1. tetragonal OsK2I5Br (space group I4mm): DFT (r2SCAN) magnetic moment per atom 0.2 μB/atom
2. Ti3Co3GeSi2 (space group P-62m): DFT-PBE electronic DOS in a window of about ±0.2 eV centered on the Fermi energy 0.769 states/eV per atom
3. hexagonal Cr3ZnMnO8 (space group P63mc): PBE+U V/N 11 Å³/atom
4. trigonal ordered Ge0.25Si0.75O2 (space group P321), ordered P321 structure with 12% unlike-atom pairs: LAK (remark: doubtful: it includes the strain energy of another functional's geometry) ΔH_f -2.7 eV/atom
5. trigonal NbHf2O6 (space group P-3m1), uniaxial strain ε = -1.2% along [0001]: MACE-MPA-0 (machine-learned potential) strain energy 0.724 meV/atom, axial stress under uniaxial loading (tensile positive) -1.798 GPa
6. Rb4NiO3 (space group P-1): DFT (r2SCAN) highest spin moment of any atom 1.440 μB
7. PtNi3Ga4 (space group R3): DFT-PBE V/N 13 Å³/atom
8. tetragonal SnCdSe2 (space group P4mm): rev-vdW-DF2 ΔH_f -0.2 eV/atom
9. monoclinic Ti2HfN3 (space group C2/m), biaxially strained by -3% in the (001) plane: PET-OMat-S (machine-learned potential) V/N 10 Å³/atom
10. Na5MnO5 (space group C2/c), spins ferromagnetic: DFT (r2SCAN) (remark: doubtful: it includes the strain energy of another functional's geometry) ΔH_f -1.7 eV/atom
11. CoNi2Si6 (space group P-3m1), +2.4% uniaxial strain along [0001], other dimensions held: GFN1-xTB (tight binding) strain energy 4.367 meV/atom, axial stress under uniaxial loading (tensile positive) 3.394 GPa
12. orthorhombic TaZrSi2 (space group Cmmm): PET-MAD-S 1.6 (machine-learned potential) (remark: without LO-TO splitting) highest phonon wavenumber at q = 0 (without LO–TO splitting) 359 1/cm
13. tetragonal WTaGe2 (space group P4/mmm): MACE-MPA-0 (machine-learned potential) V/N 17 Å³/atom
14. tetragonal Li2NaKSe2 (space group P4mm): DFT-PBE (remark: without LO-TO splitting) highest phonon wavenumber at q = 0 (without LO–TO splitting) 377 1/cm
15. monoclinic FeKSe2 (space group C2/c): DFT (r2SCAN) (remark: doubtful: it includes the strain energy of another functional's geometry) ΔH_f -0.9 eV/atom
16. tetragonal NbYO4 (space group P4/nbm): SevenNet-0 (machine-learned potential) V/N 13 Å³/atom [measured: NbYO4 (C2/c): volume = 12.36 Å³/atom (diffraction)]
17. orthorhombic MgPbF4 (space group Pmn21): DFT-PBE V/N 14 Å³/atom
18. orthorhombic IrRu3 (space group Imm2), biaxially strained by +0.8% in the (100) plane: DFT-PBEsol V/N 14 Å³/atom
19. hexagonal ordered W0.25Mo0.75S2 (space group P-6m2), uniaxial strain ε = -0.75% along [11-20]: GFN1-xTB (tight binding) (remark: doubtful: it relaxed to a cell whose proportions differ from the given one's by over 8%) theoretical energy gap 0.7 eV
20. α-AgF2 (space group Pbca), under biaxial strain of +3% in the (001) plane, other dimensions fixed: r2SCAN+D3(BJ) electronic DOS in a window of about ±0.4 eV centered on the Fermi energy 0.448 states/eV per atom, strain energy 10.86 meV/atom, average in-plane stress (tensile positive) 4.625 GPa
21. orthorhombic SiSe2 (space group Ibam): GLLB-SC theoretical energy gap 2.9 eV [measured: SiSe2 (phase not stated): band gap = 2.4 eV]
22. trigonal Zn3SSe2 (space group P3m1), uniaxial strain ε = -0.5% along [1-100]: DFT (LDA) V/N 21 Å³/atom
23. tetragonal SnTiBa2O6 (space group P4/mmm): hybrid DFT (HSE06) theoretical energy gap 3.5 eV
24. cubic GaMn3N (space group Pm-3m), under +1.8% shear between [110] and [001]: DFT-PBE electronic DOS in a window of about ±0.2 eV centered on the Fermi energy 0.716 states/eV per atom, DOS spin polarization near E_F -29.66 %, highest spin moment of any atom 1.038 μB, strain energy 1.251 meV/atom, τ 2.069 GPa [measured: unstrained GaMn3N (cubic, Pm-3m): ordered moment = 2.34 μB (for Mn, 4.2 K)]
25. SiSSe (space group P3m1): MACE-MPA-0+D3(BJ) (machine-learned potential) bulk modulus B 48 GPa
26. orthorhombic BiAgK2 (space group Cmcm), uniaxial strain ε = -0.75% along [100]: DFT-PBEsol hole effective mass (harmonic mean over directions) 1.270 m_e
27. tetragonal IrRuO4 (space group P-421m), biaxially strained by +1.5% in the (110) plane: DFT (r2SCAN) (110) out-of-plane strain -0.738 %
28. orthorhombic TiTa3O8 (space group Immm), P = 20 GPa: DFT-PBEsol electronic DOS in a window of about ±0.4 eV centered on the Fermi energy 0.438 states/eV per atom
29. face-centered cubic Hf: MACE-MPA-0 (machine-learned potential) bulk modulus B 110 GPa [measured: Hf (P63/mmc): bulk modulus = 109 GPa]
30. tetragonal Al8Ni4Co3Rh (space group P4/mmm): PET-OMat-S (machine-learned potential) bulk modulus B 165 GPa
31. Y3CrO6 (space group Cmc21): DFT (r2SCAN) magnetic moment per atom 0.3 μB/atom
32. SrHfCO (space group R3m), -0.8% biaxial strain in the (0001) plane: DFT-PBEsol V/N 15 Å³/atom